Computed values

When RuRhAs2 (space group P2_1/m) is calculated with DFT-r2SCAN, the ρ is 9.51 g cm⁻³, the ΔE vs. competing phases is -1 meV per atom, the atomization energy per atom is 4.82 eV atom⁻¹ and the DOS at E_F is 0.21 per eV per atom.
We ran DFT-r2SCAN on CsHfF5 (space group C2/m) and found that its mean atomic volume is 18 Å³/atom.
We ran r2SCAN+D4 on AcOBr (space group P4/nmm) and found that its formation energy per atom is -3.3 eV atom⁻¹.
As measured, P4O6 (P21/m) has a formation enthalpy of -1640.1 kJ/mol (298 K). We ran r2SCAN+rVV10 on P4O6 (space group P2_1/m) and found that its formation energy per atom is -1.6 eV atom⁻¹.
When NaSnN (space group P6_3mc) is calculated with DFT-HSE06, the calculated VBM–CBM gap is 1.8 eV.
We ran DFT-PBEsol on SrRh2GeSi (space group I4mm) and found that its lowest principal resistivity ρ_min at 300 K (phonon scattering only) is 10.40 uOhm cm, its ratio of the resistivity along the least conductive direction to that along the most conductive is 1.83, its phonon-limited electrical resistivity at 77 K from the Ziman formula is 2.23 uOhm cm, its relative temperature coefficient of the electron-phonon resistivity, d(ln ρ)/dT, at 300 K is 0.37 % per K, its Drude scattering time τ at 300 K is 19.4 fs and its Drude plasma frequency ω_p from PBEsol is 4.12 eV.
We ran an optimally tuned hybrid with spin-orbit coupling on KCuSe (space group P63/mmc) and found that its calculated VBM–CBM gap is 2.1 eV.
We ran DFT-r2SCAN on LaPt3Si (space group P4mm) and found that its ρ is 13.28 g cm⁻³ and its DOS at E_F is 0.62 per eV per atom.
Experimentally, GeO2 (P42/mnm) has a band gap of 4.68 eV (rutile, 10 K, optical absorption). We ran DD-r2SCANH with spin-orbit coupling on rutile GeO2 (space group P42/mnm) and found that its calculated VBM–CBM gap is 4.8 eV.
When BaRh2Ga2 (space group I4/mmm) is calculated with r2SCAN+rVV10, the ρ is 7.92 g cm⁻³, the ΔE vs. competing phases is 28 meV per atom, the atomization energy per atom is 4.69 eV atom⁻¹ and the DOS at E_F is 0.27 per eV per atom.
When KBr3 (space group R-3m) is calculated with DFT-HSE06, the calculated minimum direct energy gap is 3.26 eV.
When AgCdI3 (space group Cc) (element: Ag) is calculated with r2SCAN, harmonic, the lowest zone-center optical phonon frequency from r2SCAN (imaginary modes shown as negative) is 21 cm-1, the ω_max(Γ) (r2SCAN, no LO-TO splitting) is 162 cm-1, the r2SCAN minimum phonon frequency ω_min over cell-doubling modes (< 0 if imaginary) is 17 cm-1, the r2SCAN most negative phonon frequency (0 if no imaginary modes) is 0 cm-1, the max. phonon freq. (r2SCAN) is 172 cm-1 and the phonon DOS centroid (r2SCAN) is 76 cm-1.
We ran r2SCAN+rVV10 on SrCuScTe3 (space group Cmcm) and found that its mean atomic volume is 28 Å³/atom.
We ran DFT-r2SCAN on K3PtH6 (space group P-3m1) and found that its mean atomic volume is 21 Å³/atom.
When In3PTe2 (space group R3m) is calculated with DFT-HSE06, the calculated VBM–CBM gap is 1.2 eV.
When Li6CaCd2O6 (space group R-3) is calculated with DFT-r2SCAN, the magnetization M is 0.0 μB per atom.